{"compound": "Zr2PtSi2Ge", "space_group": "Pmn21", "system": "(100) surface, 6.0 Å film", "method": "DFT-r2SCAN", "mean distance to the closest neighbouring atom [Å]": 2.543, "geometric slab thickness excluding atomic radii [Å]": 4.398, "shortest interatomic distance [Å]": 2.347}
{"compound": "Pb4Cd2TeSSe4", "space_group": "C2", "method": "WC", "remark": "doubtful: the gap is so narrow that the bands may be inverted", "hole effective mass (harmonic mean over directions) [m0]": 0.227}
{"compound": "MgHN", "space_group": "Ama2", "system": "(110) surface, 5.3 Å film", "method": "rev-vdW-DF2", "VBM depth below vacuum [eV]": 4.6}
{"compound": "uranium borocarbide (UBC)", "space_group": "Cmcm", "system": "(100) surface plane, 9.0-Å-thick slab", "method": "DFT-r2SCAN", "surface energy σ [J/m^2]": 2.8}
{"compound": "In2Ga2S3Te", "space_group": "Pm", "system": "neutral In interstitial, 32-atom cell, from the pure elements", "method": "DFT-PBEsol", "remark": "doubtful: it relaxed to a cell whose proportions differ from the given one's by over 8%", "defect formation energy [eV]": 1.7}
{"compound": "MgCdZn₄O₆", "space_group": "P3", "system": "neutral Mg_Zn defect (site 1 of 2), 36-atom simulation cell", "method": "DFT-r2SCAN", "average outward displacement of the defect's nearest neighbors [Å]": -0.007, "largest displacement of a host atom [Å]": 0.018}
{"compound": "lanthanum diarsenide (LaAs₂)", "space_group": "P2₁/c", "method": "DFT-r2SCAN", "V/N [Å3/atom]": 25, "measured": "LaAs2 (Cc): volume 24.90 Å³/atom (295 K, diffraction)"}
{"compound": "Ti₃Nb₂MoSi₂", "space_group": "C2", "method": "DFT-r2SCAN", "avg. distance from Nb to its 14 NNs [Å]": 2.903, "avg. distance from Ti to its 14 NNs [Å]": 2.910}